Simulation summary

| crystal | lab value | method | atomic volume [Å3/atom] |
|---|---|---|---|
| half-Heusler SnPdHf | volume 20.83 Å³/atom (diffraction) | HSE06 | 20.9 |